DFT results

* Ti2N2ClBr in Pmm2, no. 25, two-dimensional structure, 3-layer slab: DFT-LDA (remark: doubtful) ionization potential (IP) 5.69 eV
* alpha-quartz GeO2 in P3221, (0001) surface, 9.6 Å film: DFT (PBE) ionization potential (IP) 8.26 eV
* BN (boron nitride) in P-6m2, no. 187, two-dimensional structure, 5-layer slab: DFT-LDA ionization potential (IP) 6.07 eV
* ordered Ge0.5Si0.5O2 in P-421m, no. 113, (100) surface plane, 6.5 Å thin film: revPBE+D3(BJ) ionization potential (IP) 8.36 eV
* ordered InTe0.25S0.75, two-dimensional structure: DFT (PBEsol) (remark: doubtful) ionization potential (IP) 5.63 eV
* ordered Hf0.5Zr0.5Se2 in I-4m2, no. 119, (100) surface plane, 5.3 Å thin film: DFT (PBE) ionization potential (IP) 5.79 eV
* TiO2-II in Pbcn, (100) surface, 4.5 Å film: DFT (PBE) ionization potential (IP) 7.89 eV; vs expt.: TiO2 (phase not stated): ionisation energy 7.3 eV
* scheelite-type lutetium orthovanadate, (001) surface plane, 11.0 Å thin film: SCAN ionization potential (IP) 7.76 eV
* CuAlTe2 in I-42d, (110) surface, 6.4 Å film: PBE+D3(BJ) ionization potential (IP) 5.04 eV
* TeSe in C2, no. 5, (100) surface plane, 22.3 Å thin film: HSE06@PBE ionization potential (IP) 5.37 eV
* WS2 (tungsten disulfide) in P63/mmc, no. 194, two-dimensional structure, number of layers: 1: MS2 ionization potential (IP) 5.81 eV; vs expt.: WS2 (R3m): ionisation energy 5.74 eV (film, 1 layer)
* AgCuS in Pnma, (010) surface, 7.9 Å film: DFT (r2SCAN) ionization potential (IP) 5.58 eV